Compound & Space group & Case & Theory & Remark & Result & experimental value \\
\hline
rhombohedral Ba$_{3}$La$_{4}$Se$_{9}$ (barium lanthanum selenide) & #146 & - & r2SCAN & - & static dielectric constant 13.8 & - \\
BaSr2Bi2 & P-3m1 & - & PBEsol+D3 & doubtful: it relaxed to a cell whose proportions differ from the given one's by over 8% & formation energy -1.01 eV per atom & - \\
orthorhombic Zr$_{3}$CN$_{2}$ & #71 & - & PBEsol & - & longitudinal speed of sound in a polycrystal 8.238 km/s; transverse speed of sound in a polycrystal 4.888 km/s; elastic Debye temperature 701.7 K & - \\
3R-molybdenum(IV) sulfide & - & +3% [0001] uniaxial strain & r²SCAN+rVV10 & - & calculated band gap 1.17 eV & - \\
cubic Nb-W-Cr compound NbWCr$_{2}$ & #225 & - & LDA & without LO-TO splitting & highest zone-center phonon 287 cm⁻¹ & - \\
tetragonal Be$_{2}$Cd$_{2}$STe$_{3}$ & #115 & - & HSE06 & - & calculated smallest direct gap 1.787 eV & - \\
tetragonal Ti-Ru-Rh compound TiRuRh$_{2}$ & #123 & - & PBEsol & - & elastic Debye temperature 489.1 K & - \\
monoclinic BeCu$_{2}$GeSe$_{2}$S$_{2}$ & #5 & - & PET-OMAD-S (machine-learned potential) & - & volume 18.3 Å³ per atom & - \\
monoclinic Au$_{2}$AsPO$_{8}$ & #5 & - & HSE06 & - & calculated smallest direct gap 3.622 eV & - \\
tetragonal Ti$_{5}$MoSi$_{2}$ (titanium molybdenum silicide) & #115 & - & r²SCAN+SOC & - & formation energy -0.48 eV per atom & - \\
orthorhombic SnGe$_{8}$C$_{3}$ & #25 & - & r2SCAN & - & lowest optical phonon at the zone centre (negative if imaginary) -658.0 cm⁻¹ & - \\
orthorhombic Sc$_{2}$YN$_{3}$ (scandium yttrium nitride) & #71 & - & PET-OMAD-S (machine-learned potential) & - & bulk modulus 188 GPa & - \\
WC-type vanadium mononitride & #187 & - & r2SCAN & doubtful & phonon-limited resistivity at 300 K 20.1 μΩ cm & VN (Fm-3m): resistivity = 85 μΩ cm (295 K, handbook value) \\
monoclinic Sr$_{2}$Ca$_{4}$Te$_{5}$Se & #12 & - & r2SCAN & - & mean distance from Te to its 6 nearest neighbours 3.232 Å; mean distance from Se to its 6 nearest neighbours 3.112 Å & - \\
rhombohedral In$_{2}$GaAl$_{2}$N$_{5}$ (indium gallium aluminum nitride) & #160 & +2% [1$\bar{1}$00] uniaxial strain, lateral dimensions fixed & HSE06 & - & calculated smallest direct gap 1.851 eV & - \\
cubic double perovskite strontium aluminum niobate & - & - & DD-r²SCANH & - & calculated band gap 5.48 eV & - \\
orthorhombic Sc-Hf-Zr compound Sc$_{9}$HfZr$_{2}$ & #71 & - & PBEsol & - & bulk modulus 66 GPa & - \\
triclinic CdGa$_{2}$S$_{3}$Se & #1 & - & SOGGA & - & electron effective mass 0.19 electron masses & - \\
rhombohedral CaY$_{2}$TiO$_{6}$ (calcium yttrium titanium oxide) & #146 & - & r²SCAN+D3(BJ)-ATM & doubtful: it includes the strain energy of another functional's geometry & formation energy -3.63 eV per atom & - \\
monoclinic CdTe$_{5}$ (cadmium telluride) & #10 & - & PBEsol+SOC & - & density of states within about 0.4 eV of the Fermi level 0.469 states/eV per atom & - \\
orthorhombic V-Mn-Al compound V$_{2}$Mn$_{3}$Al & #65 & +1.6% [100] uniaxial strain, lateral dimensions fixed & PET-OMat-S (machine-learned potential) & - & energy relative to the unstrained cell 2.551 meV/atom; uniaxial stress, positive in tension 4.133 GPa & - \\
tetragonal Zr-Ag-Ga compound Zr$_{4}$AgGa & #97 & -1.6% [100] uniaxial strain & HSE06 & - & volume 20.7 Å³ per atom & - \\
triclinic Bi$_{4}$Al$_{3}$GaO$_{12}$ (bismuth aluminum gallium oxide) & #2 & keeping the Y$_{4}$Al$_{3}$GaO$_{12}$ lattice & HSE06 & without LO-TO splitting & highest zone-center phonon 782 cm⁻¹ & - \\
tetragonal Ru-Ni-Al compound Ru$_{4}$NiAl$_{5}$ & #123 & - & PET-OMat-S (machine-learned potential) & - & shear modulus (Hill average) 96.31 GPa; Young's modulus (Hill average) 246.1 GPa; elastic constant C11 275.4 GPa; elastic constant C12 141.0 GPa; elastic constant C13 134.2 GPa; elastic constant C33 292.6 GPa & - \\
Li2PbGeSe4 & I-42m & - & rev-vdW-DF2 & - & elastic constant C13 28.74 GPa; elastic constant C33 40.49 GPa; elastic constant C44 18.65 GPa; Poisson's ratio (Hill average) 0.305; longitudinal speed of sound in a polycrystal 3.386 km/s; transverse speed of sound in a polycrystal 1.793 km/s & - \\
MgLa2N2 & I4/mmm & - & r2SCAN & - & phonon-limited resistivity at 300 K 93.4 μΩ cm & - \\
cubic manganese(II) hexafluorotitanate & #225 & +2% [111] uniaxial strain & DD-RSH-CAM & - & largest spin moment on one atom 4.572 μB & - \\
orthorhombic Hf-Au-Zn compound Hf$_{4}$AuZn & #65 & - & HSE06 & - & calculated band gap 0.00 eV & - \\
Mo4Al3Pt & Cmm2 & - & PBEsol & without LO-TO splitting & highest zone-center phonon 384 cm⁻¹ & - \\
monoclinic CdZn$_{3}$Se$_{2}$Te$_{2}$ & #6 & (010) plane strained biaxially by -3.6% & DD-r²SCANH & - & calculated band gap 1.77 eV & - \\
trigonal Ba-Ca-Mg-In compound BaCaMg$_{2}$In$_{2}$ & #164 & - & HSE06 & - & volume 31.4 Å³ per atom & - \\
Au2HgGeTeSSe2 & P1 & on the lattice of Ag2HgGeTeSSe2 & PBEsol & - & mean distance to the nearest neighbour 2.436 Å; mean distance from the Au site to its 4 nearest neighbours 2.700 Å & - \\